Calculations on PbNiC₂O₆ (space group R3̄m) with HSE06 yield a harmonic mean of the directional hole effective masses of 1.644 mₑ and a highest spin magnetic moment among all atomic sites of 1.778 μB.

Calculations on Cd7HgS7Se (space group R3m) (+1% uniaxial strain along [0001]) with r2SCAN yield a strain energy of 0.451 meV per atom and a uniaxial stress (tension positive) of 0.666 GPa.

With r2SCAN, we obtain for Sr2SiGeH12 (space group R-3m) (+1.2% biaxial strain in the (0001) plane) a V/N of 10.2 Å3/atom.

Calculations on UPt₂Ge₂ (space group I4/mmm) with r2SCAN-L yield a theoretical bandgap energy of 0.00 eV. Experiment gives UPt2Ge2 (CaBe2Ge2 type, P4/nmm) a band gap of 0 eV (a metal, no gap).

With r2SCAN+rVV10, we obtain for TaRe2S2Se4 (space group P3m1) a mean density of states in a window of roughly ±0.2 eV centred on E_F of 0.830 states/eV per atom.

Calculations on LiCoN (space group Pmn2₁) (+4.5% biaxial strain in (010), no Poisson relaxation) with PBEsol yield a mean density of states in a window of roughly ±0.2 eV centred on E_F of 0.591 states/eV per atom, a strain energy of 28.01 meV per atom and an average of the two in-plane principal stresses (tension taken as positive) of 9.693 GPa.

With HSE06, we obtain for NbSnS₂Se₂ (space group R3m) (at p = 3 GPa) a mean density of states in a window of roughly ±0.2 eV centred on E_F of 0.424 states/eV per atom.

With LDA, we obtain for NbRh₃ (space group P6₃/mmc) a V/N of 14.0 Å3/atom. Experiment gives NbRh3 (Pm-3m) a volume of 14.43 Å³/atom (diffraction).

Calculations on FeGaO₄ (space group I4₁md) with r2SCAN yield a lattice parameter a of 6.266 Å, a unit cell dimension c of 5.790 Å, a theoretical density of 5.539 g/cm3, an avg. NN distance r_NN of 1.830 Å, a shortest bond length from Ga to its first coordination sphere of 1.922 Å and a distance from gallium to the furthest atom in its first coordination sphere of 1.957 Å.

Calculations on kesterite CZGSe with PBEsol yield a V/N of 21.3 Å3/atom. Experiment gives Cu2ZnGeSe4 (I-42m) a volume of 21.73 Å³/atom (diffraction).

With HSE12s, we obtain for wurtzite indium(III) antimonide (-1.2% strain applied along the [0001] axis) a theoretical direct gap E_g,dir of 0.489 eV, a strain energy of 1.379 meV per atom and a uniaxial stress (tension positive) of -1.062 GPa. When unstrained InSb (zincblende, F-43m) is measured, the band gap is 0.18 eV (298 K).

With OFR2, we obtain for Li₂BaCrO₄ (space group I4̄2m) a net spin moment of 0.25 μB/atom.